{"formula": "Gd3RuO7", "sg": "Cmc21", "experiment": "Gd3RuO7 (Cmcm): volume = 13.11 Å³/atom (diffraction)", "xc": "HSE06", "volume [Å³ per atom]": 13}
{"formula": "Y₄Ni₃Zn", "sg": "Pmm2", "xc": "r²SCAN", "volume [Å³ per atom]": 21}
{"formula": "Cu₂InAlS₄", "sg": "I-4", "xc": "r²SCAN", "volume [Å³ per atom]": 20}
{"formula": "FeNiPt2", "sg": "P4/mmm", "xc": "r²SCAN", "volume [Å³ per atom]": 14}
{"formula": "TaAlB", "sg": "Cmcm", "xc": "r²SCAN", "volume [Å³ per atom]": 12}
{"formula": "Tl2Sr2O5", "sg": "Cmc21", "xc": "r²SCAN", "volume [Å³ per atom]": 16}
{"formula": "BaMg₂P₂", "sg": "P-3m1", "xc": "r²SCAN", "volume [Å³ per atom]": 25}
{"formula": "Ni₅Pt₂", "sg": "C2/m", "xc": "r²SCAN", "volume [Å³ per atom]": 12}
{"formula": "Ag2MnSiSe4", "sg": "Pc", "xc": "HSE06", "volume [Å³ per atom]": 25}
{"formula": "V2CrCo3Ga2", "sg": "Pn-3m", "xc": "r²SCAN", "volume [Å³ per atom]": 12}
{"formula": "Ti2Ni3Si", "sg": "P63/mmc", "xc": "r²SCAN", "volume [Å³ per atom]": 12}
{"formula": "PbB₂Se₄", "sg": "I422", "xc": "HSE06+D3", "volume [Å³ per atom]": 21}
{"formula": "YSc2O4", "sg": "Cmcm", "xc": "r²SCAN", "volume [Å³ per atom]": 12}
{"formula": "PdSe6I2", "sg": "P-1", "xc": "optB86b-vdW", "volume [Å³ per atom]": 28}
{"formula": "Sc₂TeS", "sg": "R3m", "xc": "r²SCAN", "volume [Å³ per atom]": 21}
{"formula": "La2Hf2O7", "sg": "Cmc21", "xc": "r²SCAN", "volume [Å³ per atom]": 15}
{"formula": "SiAsSe₃", "sg": "R-3", "xc": "r²SCAN+rVV10", "volume [Å³ per atom]": 26}
{"formula": "lanthanum lutetium oxide (LaLuO₃)", "sg": "Pnma", "xc": "r²SCAN", "volume [Å³ per atom]": 15}
{"formula": "La₅Sn₃", "sg": "P6₃/mcm", "xc": "r²SCAN", "volume [Å³ per atom]": 35}
{"formula": "ZrTiAs", "sg": "I4/mmm", "xc": "OFR2", "volume [Å³ per atom]": 17}
{"formula": "Y₂NpS₃", "sg": "I4/mmm", "xc": "r²SCAN", "volume [Å³ per atom]": 22}
{"formula": "K2NiF4-type distrontium titanate", "experiment": "volume = 13.58 Å³/atom (diffraction)", "xc": "r²SCAN+rVV10", "volume [Å³ per atom]": 13}
{"formula": "olivine-type cadmium orthogermanate", "sg": "Pnma", "experiment": "volume = 13.54 Å³/atom (diffraction)", "xc": "r²SCAN+rVV10", "volume [Å³ per atom]": 14}
{"formula": "GeSeS", "sg": "P2₁/c", "xc": "r²SCAN", "volume [Å³ per atom]": 27}